- CuAu-type NiPt(110) surface, 3.8 Å thick layer: WC average DOS within approximately ±0.2 eV of the Fermi level 1.552 states/eV per atom, spin polarization P close to the Fermi level -55.40 %, maximum spin magnetic moment on a single atom 0.840 μ_B
- C14 HfAl2(10-10) surface, 9.0 Å thick layer: PBEsol average DOS within approximately ±0.2 eV of the Fermi level 0.488 states/eV per atom
- CsCl-type RuSi(110) surface (space group Pm-3m), 6.2 Å thick layer: PBE average DOS within approximately ±0.2 eV of the Fermi level 0.537 states/eV per atom
- RuCo3Ni2(110) surface (space group Pmmm), 8.1 Å thick layer: r²SCAN average DOS within approximately ±0.2 eV of the Fermi level 0.999 states/eV per atom, spin polarization P close to the Fermi level -47.53 %, maximum spin magnetic moment on a single atom 2.001 μ_B
- ScAu2In, (110) film, about 7 Å thick, with Pd for the outermost Au: PBEsol (remark: doubtful) average DOS within approximately ±0.2 eV of the Fermi level 0.551 states/eV per atom
- NiAl(11-20) surface (space group R-3m), 6.8 Å thick layer: r²SCAN average DOS within approximately ±0.2 eV of the Fermi level 0.622 states/eV per atom
- PdSe2 (space group Pa-3), (001) surface, 9.4 Å film: PBEsol (remark: doubtful) average DOS within approximately ±0.2 eV of the Fermi level 0.440 states/eV per atom
- RhTe2(100) surface (space group Pnnm), 8.1 Å thick layer: PBEsol average DOS within approximately ±0.2 eV of the Fermi level 0.639 states/eV per atom
- Zr2TiN3 (space group P-3m1), (10-10) surface, 8.2 Å film: PBEsol average DOS within approximately ±0.2 eV of the Fermi level 0.551 states/eV per atom
- monoclinic WP2(100) surface, 14.8 Å thick layer: PBE average DOS within approximately ±0.2 eV of the Fermi level 0.419 states/eV per atom
- CsCl-type CeTe: PBEsol average DOS within approximately ±0.2 eV of the Fermi level 3.836 states/eV per atom, mean Fermi speed 1.046 10⁵ m/s, spin polarization P close to the Fermi level 77.96 %, maximum spin magnetic moment on a single atom 0.907 μ_B; vs experiment: CeTe (Fm-3m): ordered moment 0.3 μB (for Ce)
- D022 NbGa3(100) surface, 9.4 Å thick layer: PBE average DOS within approximately ±0.2 eV of the Fermi level 0.472 states/eV per atom
- RuPd4AlI2 (space group I4/mmm), sheet, 1 ML: rev-vdW-DF2 average DOS within approximately ±0.2 eV of the Fermi level 0.784 states/eV per atom
- TaZrCu(100) surface (space group I4mm), 5.8 Å thick layer: PBEsol average DOS within approximately ±0.2 eV of the Fermi level 1.145 states/eV per atom
- rock salt TiN(110) surface, 4.5 Å thick layer: LDA average DOS within approximately ±0.2 eV of the Fermi level 0.541 states/eV per atom
- Zr2SiGe (space group P21/m), (010) surface, 5.8 Å film: rev-vdW-DF2 average DOS within approximately ±0.2 eV of the Fermi level 0.430 states/eV per atom
- Pd2Au(001) surface (space group Cmcm), 7.9 Å thick layer: PBEsol average DOS within approximately ±0.2 eV of the Fermi level 1.317 states/eV per atom
- WMoGe2Si2 (space group Amm2): PBE+rVV10L average DOS within approximately ±0.2 eV of the Fermi level 0.147 states/eV per atom
- Fe3Al, (110) film, about 8 Å thick: PBE average DOS within approximately ±0.2 eV of the Fermi level 0.985 states/eV per atom, spin polarization P close to the Fermi level -45.71 %, maximum spin magnetic moment on a single atom 2.482 μ_B
- α-Cr(111) surface, 7.3 Å thick layer: r2SCAN+rVV10 average DOS within approximately ±0.2 eV of the Fermi level 0.850 states/eV per atom
- AuCuSn2 (space group Pnnm): LDA average DOS within approximately ±0.2 eV of the Fermi level 0.315 states/eV per atom
- Ti3CN2 (space group Immm): PBE average DOS within approximately ±0.2 eV of the Fermi level 0.367 states/eV per atom
- D03 Fe3Ga(110) surface, 4.0 Å thick layer: PBEsol average DOS within approximately ±0.2 eV of the Fermi level 1.082 states/eV per atom, spin polarization P close to the Fermi level -45.58 %, maximum spin magnetic moment on a single atom 2.593 μ_B
- alpha-Zr(0001) surface (space group P6_3/mmc), 7.8 Å thick layer: PBE average DOS within approximately ±0.2 eV of the Fermi level 1.762 states/eV per atom
- PdAs2 (space group I4/mmm), sheet, 5 layers: r2SCAN+rVV10 (remark: doubtful) average DOS within approximately ±0.2 eV of the Fermi level 0.400 states/eV per atom
- Ta3CN2(010) surface (space group Amm2), 18.3 Å thick layer: WC average DOS within approximately ±0.2 eV of the Fermi level 0.346 states/eV per atom
- vacancy-ordered double perovskite Cs2WCl6 (space group Fm-3m), (111) surface, 18.3 Å film: PBE (remark: doubtful: the average over energy may be far from the value at the Fermi level itself, and can even change the other way) average DOS within approximately ±0.2 eV of the Fermi level 1.506 states/eV per atom
- orthorhombic FeTe2: LDA average DOS within approximately ±0.2 eV of the Fermi level 0.173 states/eV per atom
- alpha-MoSi2 (space group I4/mmm), (001) surface, 15.6 Å film: LDA average DOS within approximately ±0.2 eV of the Fermi level 0.251 states/eV per atom
- TaVP2(010) surface (space group Imm2), 4.9 Å thick layer: r²SCAN average DOS within approximately ±0.2 eV of the Fermi level 0.838 states/eV per atom
- ordered Zr0.5Ti0.5Si2(110) surface (space group F222), 8.6 Å thick layer: PBEsol average DOS within approximately ±0.2 eV of the Fermi level 0.636 states/eV per atom
- Ru5Rh2(100) surface (space group C2/m), 4.4 Å thick layer: r²SCAN average DOS within approximately ±0.2 eV of the Fermi level 1.480 states/eV per atom